Simulation summary

GaGeTe [R-3m]
functional: vdW-DF-cx
cell volume per atom: 28 Å³/atom

trigonal YCaNaF6 [P3, No. 143]
functional: DFT-r2SCAN
cell volume per atom: 12 Å³/atom

cubic MoN2 [Fd-3m, No. 227]
functional: DFT-r2SCAN
cell volume per atom: 25 Å³/atom

cubic Cu2Si [Fm-3m, No. 225]
functional: DFT-r2SCAN
cell volume per atom: 14 Å³/atom

trigonal Ag3YLa2Ca3F18 [P3, No. 143]
functional: PBE0
cell volume per atom: 14 Å³/atom

orthorhombic MgC2 [Pmn21, No. 31], no spin
functional: r2SCAN+rVV10
cell volume per atom: 13 Å³/atom

hexagonal Pt8LaSrB2 [P6/mmm, No. 191]
functional: DFT-r2SCAN
cell volume per atom: 17 Å³/atom

rhombohedral ordered Hf1.5Zr0.5C [R-3m, No. 166]
functional: r2SCAN+rVV10
cell volume per atom: 16 Å³/atom

cubic ordered ZnSe0.75S0.25 [P-43m, No. 215]
functional: DFT-HSE06
cell volume per atom: 22 Å³/atom

monoclinic VNb2C2 [C2/m, No. 12]
functional: DFT-PBEsol
cell volume per atom: 12 Å³/atom

monoclinic Ti15MnSr4Ba12O48 [Cm, No. 8]
functional: r2SCANh
cell volume per atom: 13 Å³/atom

TbPdTl [P-62m]
functional: BEEF-vdW
cell volume per atom: 23 Å³/atom
experimental value: volume = 21.80 Å³/atom (diffraction)

orthorhombic ordered RbSe0.5S0.5 [Cmcm, No. 63]
functional: r2SCAN+rVV10
cell volume per atom: 34 Å³/atom

YGa [Cmcm]
functional: DFT-PBEsol
cell volume per atom: 23 Å³/atom
experimental value: volume = 23.79 Å³/atom (diffraction)

orthorhombic PbZr3N [Cmcm, No. 63]
functional: DFT-r2SCAN
cell volume per atom: 19 Å³/atom

Bi2(SeO4)(TeO3)2 [C2/c]
functional: DFT-r2SCAN
cell volume per atom: 16 Å³/atom
experimental value: volume = 14.83 Å³/atom (173 K, diffraction)

corundum-type Ta2Mg4O9 [P-3c1, No. 165]
functional: r2SCAN+rVV10
cell volume per atom: 11 Å³/atom
experimental value: volume = 10.82 Å³/atom (diffraction)

Zr2TiGeO8 [P2]
functional: DFT-r2SCAN
cell volume per atom: 11 Å³/atom

AgSc16Mo7O48 [Fmmm]
functional: DFT-r2SCAN
cell volume per atom: 12 Å³/atom

Mn15Ni16Ag [Fm-3m]
functional: DFT-r2SCAN
cell volume per atom: 12 Å³/atom

tetragonal Si3B [I-42d, No. 122], no spin
functional: DFT-r2SCAN
cell volume per atom: 16 Å³/atom

monoclinic Rh8CaSr7Te8O48 [C2, No. 5]
functional: DFT-r2SCAN
cell volume per atom: 14 Å³/atom

V36Rh17SiC18 [P-6m2]
functional: DFT-r2SCAN
cell volume per atom: 11 Å³/atom

monoclinic HgNO2 [P21/c, No. 14]
functional: r2SCAN+rVV10
cell volume per atom: 16 Å³/atom

monoclinic YLa4Te7 [Cm, No. 8]
functional: r2SCAN+rVV10
cell volume per atom: 35 Å³/atom

cubic Hf4N [Pm-3m, No. 221], no spin
functional: DFT-r2SCAN
cell volume per atom: 18 Å³/atom

triclinic AgNb8Mo3O32 [P1, No. 1]
functional: DFT-r2SCAN
cell volume per atom: 14 Å³/atom

MgTa2N4 [Cmcm]
functional: DFT-r2SCAN
cell volume per atom: 11 Å³/atom

cubic Au16Y15Sb [Fm-3m, No. 225]
functional: DFT-r2SCAN
cell volume per atom: 23 Å³/atom

CeIrAsN [P4/nmm]
functional: DFT-r2SCAN
cell volume per atom: 17 Å³/atom

cubic PtBaSi [P213, No. 198]
functional: r2SCAN+rVV10
cell volume per atom: 25 Å³/atom

SmTiO3Cl [C2/m]
functional: r2SCAN+rVV10
cell volume per atom: 15 Å³/atom
experimental value: volume = 15.44 Å³/atom (diffraction)